Computed values

Compound  Space group  System  Functional  Bulk modulus B0 [GPa]  measured
Cd1 Cu1 O8 W2  P2  -  SevenNet-0 (machine-learned potential)  80  -
ordered NaLiTe0.5Se0.5  R3m  -  DFT-LDA  29  -
ordered Mg0.5Cd0.25Zn0.25Se  Pm  -  PET-OMat-S (machine-learned potential)  47  -
HfZrI4Cl4  P2  -  PBE+D3(BJ)  10  -
In1 Se1  P63/mmc  -  PBE+D3(BJ)  54  In1 Se1 (3-layer polytype, R3m): bulk modulus 35 GPa (ultrasonic measurement)
Cd6 S3 Se1 Te2  P3m1  -  PET-OMat-S (machine-learned potential)  44  -
Al2 Ni1  Fm-3m  lattice parameters set to Al2Cu values  DFT (PBEsol)  96  -
Al1 As1 B1 Bi1  P3m1  -  DFT (PBE)  66  -
ScN  Fm-3m  on the lattice of InN  DFT (r2SCAN)  137  ScN (Fm-3m): bulk modulus 221 GPa (powder, synchrotron XRD in a diamond anvil cell to 53.9 GPa)
Fe1 Mn1 O1 S1  Pm  -  MACE-MPA-0 (machine-learned potential)  81  -
Cd6 Se5 Te1  R3  -  PET-OMAD-S (machine-learned potential)  48  -
Al1 As1 Ga2 P2  P3m1  -  DFT (PBEsol)  80  -